{"compound": "PtTe", "space_group": "R-3m", "system": "+2.4% uniaxial deformation along [1-100]", "method": "r²SCAN+D3(BJ)", "calculated band gap [eV]": 0.00, "lab value": "unstrained PtTe (R-3m): band gap 0 eV (a metal, no gap)"}
{"compound": "coloradoite (HgTe)", "system": "+2% uniaxial deformation along [111]", "method": "GGA-PBEsol", "remark": "without LO-TO splitting", "highest optical phonon frequency at Γ [1/cm]": 107, "lab value": "HgTe (zinc blende, F-43m): highest zone-centre phonon 116 cm⁻¹ (film, 1.5 K, resonant Raman scattering)"}
{"compound": "Ca3BN3", "space_group": "P4/mmm", "method": "r²SCAN0", "mean atomic volume [A^3/atom]": 14.5, "lab value": "volume 14.78 Å³/atom (diffraction)"}
{"compound": "WRuCoNi", "space_group": "Pmmm", "system": "ε_biax = +1% in the (001) plane", "method": "r²SCAN+rVV10", "mean atomic volume [A^3/atom]": 12.5}
{"compound": "CuNiBi2In8", "space_group": "I4/mmm", "method": "r²SCAN", "formation energy [eV per atom]": -0.03}
{"compound": "MgCdZnTeO6", "space_group": "R3", "method": "r²SCAN", "formation energy [eV per atom]": -1.69}
{"compound": "CaScNi2As2", "space_group": "P-3m1", "system": "on the lattice of CaYNi2As2", "method": "r²SCAN", "remark": "doubtful", "phonon-limited resistivity along the c axis at 300 K [micro-ohm cm]": 812.1}
{"compound": "CsTaF6", "space_group": "Fm-3m", "method": "r²SCAN", "static ε_r": 3.5}
{"compound": "ordered Cd0.5Zn0.5Te", "space_group": "R3m", "method": "r²SCAN", "formation energy [eV per atom]": -0.54}
{"compound": "SrCa2O3", "space_group": "Immm", "method": "r²SCAN+D4", "remark": "without LO-TO splitting", "highest optical phonon frequency at Γ [1/cm]": 544}
{"compound": "cubic MnZrF6", "system": "ε_biax = +0.5% in the (001) plane", "method": "r²SCAN+rVV10", "mean atomic volume [A^3/atom]": 17.4}
{"compound": "ordered CuGa0.5Al0.5Te2", "space_group": "I-42m", "method": "HSE", "calculated band gap [eV]": 1.05, "lab value": "CuGa0.5Al0.5Te2 (alloy, I-42d): band gap 1.65 eV (film, optical absorption)"}